[r2SCAN+rVV10] Hf1 Na1 Se2 [P6_3/mmc]: E_form = -1.45 eV per atom
[Boltzmann equation in PET-MAD, on a structure that the potential relaxed and DFT didn't, with Cu's mass set to 6.9] Cu2 Li3 N3 Sr2 [Cmmm], temperature: 300, mass of: Cu, mass: 6.9: average lattice thermal conductivity at 300 K from the Boltzmann transport equation (machine-learned potential, mass of one element changed) = 13.44 W/(m·K), κL along the highest-κL direction with one element's mass modified (BTE, MLIP, 300 K) = 25.31 W/(m·K), lattice thermal conductivity along the least conductive direction at 300 K (BTE, machine-learned potential, atomic mass of one element changed) = 4.44 W/(m·K), lattice thermal conductivity anisotropy ratio κ_max/κ_min at 300 K (BTE, machine-learned potential, one element's mass changed) = 5.70, average isotopically pure lattice thermal conductivity at 300 K (BTE, machine-learning potential, atomic mass of one element changed) = 14 W/(m·K), MLIP-BTE average phonon linewidth normalized by frequency at 300 K with mass substitution on one element = 2.2 %
[r2SCAN+rVV10] K2TeI2Cl4 [C2/m] (remark: without LO-TO splitting): highest phonon wavenumber at q = 0 (without LO–TO splitting) = 269 cm^-1
[r2SCAN meta-GGA] K7 Rb1 Sn1 Zn1 [R3m]: D_calc = 1.40 g/cm3, ΔE vs. competing phases = 33 meV/atom, E_coh per atom = 1.21 eV per atom, total density of states (TDOS) at EF = 0.57 per eV per atom
[r2SCAN meta-GGA] Hg2 Pb1 Pd5 [P4/mmm]: RMS Fermi velocity vF,rms = 4.30 10⁵ m/s, ωp,mid/ωp,min = 1.3
[r2SCAN+rVV10] cesium magnesium chloride [P6_3/mmc]: ω_max(Γ) without LO-TO splitting = 389 cm^-1, position of the strongest Raman peak between 120 and 400 cm⁻¹ = 257 cm^-1, Raman efficiency of the most intense line between 120 and 400 cm⁻¹ = 49.8 10⁻⁹ per cm and steradian, total Raman scattering efficiency in the 120–400 cm⁻¹ range (excluding LO modes) = 78.1 10⁻⁹ per cm and steradian, area of the most intense Raman band in the 120–400 cm⁻¹ range as a percentage of the full-spectrum area = 55 %
[r2SCAN+rVV10] N2 Sr1 Th1 [R-3m]: mh* along the heaviest direction = 1.13 m0, splitting between the top two valence bands at the VBM = 0.12 eV, minimum CB to CB+1 separation ΔE_min around the CBM = 2.80 eV, minimum energy spacing between the highest and second-highest valence bands near the band edge = 0.05 eV, electron DOS effective mass m*_DOS (limited) = 1.10 m0
[r2SCAN meta-GGA] Be1 C1 Mg1 [P4/nmm]: D_calc = 2.77 g/cm3, ΔE vs. competing phases = 185 meV/atom, E_coh per atom = 4.33 eV per atom
[DD-r2SCANH] KAlS2 [Pna21]: minimum direct energy gap less the fundamental gap with the dielectric-dependent hybrid DD-r²SCANH = 0.00 eV
[r2SCAN with independent particles and HSE06's gap, at long wavelengths] AcTeBr [Pmmn]: zero-frequency birefringence at the independent-particle level = 0.236, index of refraction n(λ → ∞) at the independent-particle level = 2.19
[r2SCAN meta-GGA] NaInGe2O6 [C2/c]: volume per atom = 12.6 Å^3/atom [expt.: volume = 12.54 Å³/atom (293 K, diffraction)]
[r2SCAN, averaged at 300 K] Sc3Ga5O12 [Pc]: average hole effective mass = 7.31 m0
[r2SCAN meta-GGA] BaNiGe [Pnma]: net magnetization = 0.00 Bohr magnetons per atom
[r2SCAN meta-GGA] MgZnMo3O8 [P63mc]: calculated minimum direct band gap = 1.97 eV
[r2SCAN meta-GGA] Hf2 Lu1 Rh2 Sb3 [Imm2]: E_form = -0.96 eV per atom
[HSE06 hybrid DFT] Ag1 Cd1 I3 [Cc]: E_form = -0.60 eV per atom